Computed values

orthorhombic perovskite cadmium metastannate | mBEEF | calculated largest gap near EF 1.609 eV | calculated energy gap between occupied and unoccupied states 1.609 eV [experimental value: band gap 3.0 eV (powder)]
GaB4P4Sb (space group I-4) | DFT-LDA | calculated largest gap near EF 0.996 eV | calculated energy gap between occupied and unoccupied states 0.996 eV
Ca2ZnO3 (space group Cmc21), S_O (4-fold site), 1 in 24 | GW (G0W0 from r2SCAN) | calculated largest gap near EF 3.809 eV | calculated energy gap between occupied and unoccupied states 3.809 eV
beta-sodium azide | B1WC | calculated largest gap near EF 5.402 eV | calculated energy gap between occupied and unoccupied states 5.402 eV
TlCoBiCl6 (space group P312), Br_Cl, 1 in 18 | r2SCAN meta-GGA | calculated largest gap near EF 1.640 eV | calculated energy gap between occupied and unoccupied states 1.640 eV
ordered InSe0.5S0.5, neutral Vac_Se in a sheet, 32-atom cell | HSE06 hybrid DFT | calculated largest gap near EF 1.646 eV | calculated energy gap between occupied and unoccupied states 1.646 eV
trizinc divanadate (space group Cmce), C_Zn (site 2 of 2), 1 in 6 | DFT (PBEsol) | calculated largest gap near EF 1.375 eV | calculated energy gap between occupied and unoccupied states 1.087 eV [experimental value: undoped Zn3V2O8 (Cmce): band gap 2.96 eV (powder, UV-vis absorption edge with integrating sphere)]
defect stannite ZnGa2Se4 (space group I-42m) | HSE06 hybrid DFT | calculated largest gap near EF 2.090 eV | calculated energy gap between occupied and unoccupied states 2.090 eV [experimental value: band gap 2.44 eV (defective stannite, single crystal, 0 K, temperature-dependent optical absorption)]